With r2SCAN meta-GGA, we obtain for AgCu4Mg3Zn intermetallic [Fmm2] a volume per atom of 15 Å³ per atom.
With HSE06 hybrid DFT, we obtain for YRu2GeC [Cmcm] a volume per atom of 15 Å³ per atom.
With TM, we obtain for WAl12 intermetallic [Im-3] a volume per atom of 16 Å³ per atom.
In the lab, KSnSb (P63mc) shows a volume of 35.89 Å³/atom (diffraction). Calculations on potassium tin antimonide (KSnSb) [P6_3mc] with DFT (PBEsol) yield a volume per atom of 36 Å³ per atom.
With PET-MAD-S 1.6 (machine-learned potential), we obtain for BaAu2AlSn [P4/nmm] (at 1 GPa) a volume per atom of 24 Å³ per atom.
With r2SCAN meta-GGA, we obtain for V11Co intermetallic [Immm] (uniaxial strain ε = -2.4% along [001]) a volume per atom of 13 Å³ per atom.
Calculations on Cr3Pt5 intermetallic [P4/mmm] with PET-OMat-S (machine-learned potential) (remark: doubtful: it relaxed to a cell whose proportions differ from the given one's by over 8%) yield a volume per atom of 14 Å³ per atom.
With PET-OMat-S (machine-learned potential), we obtain for MgLu3Rh3Cu2 intermetallic [Amm2] (ε_biax = -1.6% in the (001) plane) a volume per atom of 18 Å³ per atom.
With DFT (PBEsol), we obtain for Ge2STe [I-42d] a volume per atom of 24 Å³ per atom.
With rigid-ion Morse (force field), we obtain for barium aluminum zirconium oxide (BaAl2ZrO6) [P2_1/c] (ε_biax = +1.2% in the (001) plane) a volume per atom of 13 Å³ per atom.
With DFT (PBEsol), we obtain for CsPdO6Br [P312] (+2.25% biaxial strain in the (11-20) plane) a volume per atom of 17 Å³ per atom.
As measured, unstrained Cs2TlCl5 (Pnma) has a volume of 32.49 Å³/atom (diffraction). Calculations on Cs2TlCl5 [I4mm] (+0.75% uniaxial strain along [110]) with HSE06 hybrid DFT yield a volume per atom of 39 Å³ per atom.